{"compound": "spinel MnFe2O4", "space_group": "Fd-3m", "method": "vdW-DF-cx", "net magnetic moment μ [Bohr magnetons per atom]": 0.71, "measured": "saturation moment per atom 0.659 μB (spinel, polycrystal, 4.1 K, slowly cooled and annealed)"}
{"compound": "Cd2SiO4", "space_group": "Fddd", "method": "DFT-r2SCAN", "mean atomic volume [A^3/atom]": 12.5}
{"compound": "hcp Sc", "space_group": "P6_3/mmc", "method": "PBE0", "local spin moment on Sc [Bohr magnetons]": 0.47}
{"compound": "fcc Au", "method": "r2SCAN+D4", "polycrystalline shear modulus G [GPa]": 20.4, "orientation-averaged Young's modulus [GPa]": 58.9, "orientation-averaged Poisson's ratio": 0.440, "single-crystal elastic constant C11 [GPa]": 178, "single-crystal elastic constant C12 [GPa]": 154, "single-crystal elastic constant C13 [GPa]": 154, "measured": "shear modulus 27.5 GPa, Young's modulus 78 GPa (isotropic), Poisson's ratio 0.42 (fcc, as drawn), C11 191 GPa (fcc), C12 157 GPa (fcc)"}
{"compound": "LiV3O8", "space_group": "P21/m", "method": "vdW-DF-cx", "mean atomic volume [A^3/atom]": 11.3, "measured": "volume 11.48 Å³/atom (diffraction)"}
{"compound": "Zn2MoO4(TeO3)", "space_group": "P21", "method": "r2SCANh", "formation energy from the elements [eV/atom]": -1.69}
{"compound": "zinc-blende BeSe", "method": "r2SCAN+D3", "lattice parameter a [Å]": 5.133, "measured": "a = 5.139 Å (sphalerite, 298 K)"}
{"compound": "alpha-GeTe", "space_group": "R3m", "method": "PBEsol, at 300 K with vibrations, on the crystal relaxed again in that", "mean atomic volume [A^3/atom]": 26.5, "measured": "GeTe (Fm-3m): volume 26.81 Å³/atom (diffraction)"}
{"compound": "antifluorite Mg2Ge", "system": "on the r2SCAN structure", "method": "DD-r2SCANH with spin-orbit coupling", "calculated E_g^dir [eV]": 1.89, "measured": "smallest direct gap 1.64 eV (antifluorite, E0 transition at k = 0, tentative assignment, electroreflectance)"}
{"compound": "intermetallic ErPt2", "space_group": "Fd-3m", "method": "SCAN", "formation energy from the elements [eV/atom]": -1.33, "measured": "formation enthalpy -323.3 kJ/mol (powder, direct synthesis calorimetry)"}
{"compound": "CsCuS6", "space_group": "P-1", "method": "DFT-r2SCAN", "cohesive energy per atom [eV/atom]": 3.19}
{"compound": "Tl4CdI6", "space_group": "P4/mnc", "method": "SCAN", "calculated E_g^dir [eV]": 2.42, "measured": "band gap 2.8 eV (direct)"}
{"compound": "dioptase (CuSiO3·H2O)", "method": "optB88-vdW", "calculated bandgap energy [eV]": 0.81, "measured": "band gap 3.8 eV (rhombohedral dioptase, hexahydrate, powder, 300 K, UV-VIS reflectance)"}
{"compound": "hexagonal close-packed Tl", "method": "r2SCANh", "Debye temperature [K]": 93.2, "measured": "Debye temperature 79 K (calorimetric, low-temperature limit where available)"}
{"compound": "Na2CdSnS4", "space_group": "C2", "method": "HSEsol", "calculated bandgap energy [eV]": 3.00}
{"compound": "K2S (potassium sulfide)", "space_group": "Fm-3m", "system": "on the r2SCAN+rVV10 structure", "method": "QSGW with the vertex", "calculated E_g^dir [eV]": 4.81}
{"compound": "VNaSi2O6", "space_group": "C2/c", "method": "AM05", "lattice parameter a [Å]": 9.750, "unit-cell parameter b [Å]": 8.751, "c-axis length [Å]": 5.274, "∠(a, c) [deg]": 107.15, "measured": "a = 9.634, b = 8.741, c = 5.296 Å (on the paper's own axes)"}
{"compound": "Ni2SiO4", "space_group": "Fd-3m", "method": "PBE0", "calculated E_g^dir [eV]": 5.77}
{"compound": "rhombohedral B4C", "method": "revPBE", "lattice parameter a [Å]": 5.668, "c-axis length [Å]": 12.166, "measured": "a = 5.6, c = 12.12 Å (rhombohedral boron carbide, hexagonal axes, X-ray diffraction)"}
{"compound": "galena (PbS)", "space_group": "Fm-3m", "method": "PBE+D3", "formation energy from the elements [eV/atom]": -0.59, "measured": "formation enthalpy -100.4 kJ/mol (298 K)"}
{"compound": "intermetallic Lu5In3", "space_group": "P6_3/mcm", "method": "DFT-PBEsol", "formation energy from the elements [eV/atom]": -0.36}
{"compound": "Heusler MnFe2Si", "method": "vdW-DF-cx", "local spin moment on Fe [Bohr magnetons]": 0.51, "local spin moment on Mn [Bohr magnetons]": 2.44, "measured": "ordered moment 2.3 μB (L2_1 full Heusler, for Mn, neutron diffraction)"}
{"compound": "GaNb4S8 (gallium niobium sulfide)", "space_group": "F-43m", "method": "DFT-PBEsol", "local spin moment on Nb [Bohr magnetons]": 0.00}
{"compound": "CsCeCdSe3 (cesium cerium cadmium selenide)", "space_group": "Cmcm", "method": "PBE0", "local spin moment on Ce [Bohr magnetons]": 1.00}